Simulation summary

Task: estimate the optB88-vdW result for Li2NbBiO6 (R3, #146) (+3% biaxial strain in the (0001) plane).
Answer: calculated minimum direct band gap 1.048 eV

Task: estimate the GW (G0W0@PBEsol) result for Zn2SnSiO6 (R3, #146) (+2.4% biaxial strain in the (0001) plane).
Answer: calculated minimum direct band gap 3.845 eV

Task: estimate the HSEsol result for BaBiO2Cl (Cmcm, #63) (-1% biaxial strain in the (001) plane).
Answer: calculated minimum direct band gap 4.427 eV
In the lab, unstrained BaBiO2Cl (Cmcm) shows a band gap of 3.71 eV (powder, UV-vis diffuse reflectance).

Q: What does HSE06 give for half-Heusler ZrCoSb (F-43m) (on the lattice of ZrCoBi)?
A: The calculated minimum direct band gap is 2.478 eV and the maximum local spin moment is 0.000 μB.